DFT results

| Crystal | Space group | Case | Theory | Remark | Result | observed |
|---|---|---|---|---|---|---|
| Fe₂PdPt₆ intermetallic | C2/m, monoclinic | - | PBEsol | - | mean distance d_avg of the 12 nearest atoms from the Pt site 2.731 Å | - |
| Cu4Zn2SiGeO4Te4 | Amm2 | - | MACE-MPA-0 (machine-learned potential) | doubtful: it relaxed to a cell whose proportions differ from the given one's by over 8% | E_f -0.58 eV/atom | - |
| Ge₃La₄SiZn₄ | C2, monoclinic | - | PBEsol | - | mean atomic volume 22.1 Å3/atom | - |
| HfNb₂Cu intermetallic | P4/mmm, tetragonal | - | HSE06 | - | electronic density of states near the Fermi level (within about 0.2 eV) 0.550 states/eV per atom | - |
| AsLi₂S₄Tl | I-42m, tetragonal | (100) in-plane biaxial strain of +1% | PBEsol | doubtful | hole conductivity effective mass (directional harmonic mean) 0.702 m_0 | - |
| Pt3S2Se2Te2 | P3m1 | -1.5% uniaxial strain along [11-20] | r²SCAN+rVV10 | - | electronic density of states near the Fermi level (within about 0.2 eV) 0.182 states/eV per atom; E_strain 1.457 meV atom⁻¹; tension-positive uniaxial stress -1.551 GPa | - |
| tantalum chromium aluminum carbide Ta₂Cr₂AlC₃ | P6₃/mmc, hexagonal | - | PBEsol+SOC | - | calculated band-gap energy 0.00 eV | - |
| TaCo₂ intermetallic | Fd-3m, cubic | pressurized to 12 GPa | PBEsol+DMFT | - | largest persistent d-electron local moment in the paramagnet 0.213 μB; maximum short-time (τ = 0) d-shell moment 1.461 μB; quasiparticle mass enhancement 1.336 | - |
| barium chromium molybdenum oxide BaCrMoO₆ | Cm, monoclinic | - | PBEsol | - | mean atomic volume 18.4 Å3/atom | - |
| Pt₃CuAl₄ intermetallic | Pmmm, orthorhombic | - | MS2 | doubtful: it includes the strain energy of another functional's geometry | E_f -0.78 eV/atom | - |
| HgMg₅Se₄Te₂ | P3m1, trigonal | - | r2SCAN | - | electron effective mass 0.17 m_0 | - |
| Tl3Na6SbAs2O12 | I222 | - | HSE06 | - | ρ 5.132 g/cc; average distance from each atom to its closest neighbor 2.030 Å; a-axis lattice constant 5.782 Å; b-axis lattice constant 7.836 Å; c-axis length 17.35 Å; d_avg (Tl site to first-shell neighbours) 2.928 Å | - |
| In3GaTeS3 | Pm | - | r2SCAN | - | shortest Ga–neighbor distance in the first coordination shell 2.327 Å; longest Ga bond length in the first coordination shell 2.702 Å | - |
| B2 FeRh | Pm-3m, cubic | constrained to the RhGa lattice | LDA | - | electronic density of states near the Fermi level (within about 0.2 eV) 1.249 states/eV per atom; mean Fermi velocity ⟨vF⟩ 2.862 10⁵ m/s; spin polarization P close to the Fermi level -63.89 %; Voigt–Reuss–Hill shear modulus 73.02 GPa; isotropic Young's modulus in the Voigt–Reuss–Hill (VRH) scheme 194.5 GPa; C11 247.6 GPa | unstrained FeRh (Pm-3m): Young's modulus = 170 GPa (measured Young's modulus) |
| lanthanum yttrium selenide La₅YSe₄ | I4/m, tetragonal | - | vdW-DF-C09 | - | electronic density of states near the Fermi level (within about 0.2 eV) 1.040 states/eV per atom | - |
| RuCu₃Al₃ intermetallic | R3m, rhombohedral | - | r2SCAN | - | E_f -0.15 eV/atom | - |
| magnesium manganese oxide Mg₇MnO₈ | P4/mmm, tetragonal | -0.5% [110] uniaxial strain | MACE-MPA-0+D3(BJ) (machine-learned potential) | - | mean atomic volume 9.6 Å3/atom | - |
| alpha-B₂Mo | - | -0.5% [1-100] uniaxial strain | r2SCAN | - | mean atomic volume 8.7 Å3/atom | unstrained B2Mo (P6/mmm): volume = 8.27 Å³/atom (diffraction) |
| ClH₂LiO | Pmma, orthorhombic | - | PBEsol | - | calculated direct band gap 5.474 eV | - |
| RhFe3 | Pmmn | - | r2SCAN | doubtful: it relaxed to a cell whose proportions differ from the given one's by over 8% | net spin moment 2.41 μB per atom | Fe0.75Rh0.25 (alloy): saturation moment per atom = 2.39 μB (0 K) |
| Mg₂Pb₃S₂Se₃ | Imm2, orthorhombic | - | SevenNet-0 (machine-learned potential) | - | mean atomic volume 25.3 Å3/atom | - |
| potassium gold fluoride KAuF₄ | P4/mmm, tetragonal | - | PBEsol | - | E_f -1.52 eV/atom | - |
| Ta₂Mn₃Al intermetallic | P4/mmm, tetragonal | (110) in-plane biaxial strain of -2.4% | rMS-RPBEl | - | electronic density of states near the Fermi level (within about 0.2 eV) 0.622 states/eV per atom; spin polarization P close to the Fermi level -71.44 %; maximum spin magnetic moment on a single atom 0.979 μB; E_strain 22.42 meV atom⁻¹; average in-plane normal stress (+ tensile, − compressive) -11.27 GPa | - |
| Zr4CoNi | I422 | - | EAM (force field) | - | C44 51.98 GPa; νH 0.368; longitudinal sound speed in the polycrystalline material 4.855 km s⁻¹; shear sound speed (polycrystalline) 2.218 km s⁻¹; Debye temperature (elastic) 284.1 K | - |